Calculated properties

| crystal | space group | system | experiment | method | remark | total magnetic moment per atom [Bohr magnetons per atom] |
|---|---|---|---|---|---|---|
| Ni₂Fe | P2/m, No. 10 | applied [010]–[001] shear of +1.8% | unstrained Ni2Fe (alloy, Fm-3m): saturation moment per atom = 1.444 μB (2 K, SQUID) | optPBE-vdW | - | 1.27 |
| NiTa2Cl12 | P-1 | -1.2% uniaxial strain along [100] | - | LDA | - | 0.13 |
| ScCr₂AlO₆ | R3, No. 146 | - | - | WC | - | 0.60 |
| IrCu | Pm3̄m, No. 221 | - | - | PBEsol | - | 0.26 |
| HfNbCrN₃ | C2/m, No. 12 | - | - | HSE06 | not the ground state | 0.44 |
| VCo₅Al₂ | R3̄m, No. 166 | - | - | LDA | doubtful: the run may have ended in a false, metastable or unconverged electronic or spin state | 0.00 |
| Mn₂Pd₃Ni | C2/m, No. 12 | -2.4% axial strain in the [010] direction | - | optPBE-vdW | - | 1.53 |
| MnNi₆Zn | P6̄m2, No. 187 | -3.6% axial strain in the [11̄00] direction | - | r2SCAN | - | 0.88 |
| Fe7Pt2Co5 | P4/mmm | - | - | PBEsol | - | 2.02 |
| VPbO₂ | R3̄m, No. 166 | ↑↑ spin arrangement | - | r2SCAN | - | 0.44 |
| V₂Au₃Zn | P4/mmm, No. 123 | - | - | PBEsol | - | 0.00 |
| MnCoNi2 | C2/m | - | - | rVV10 | - | 1.25 |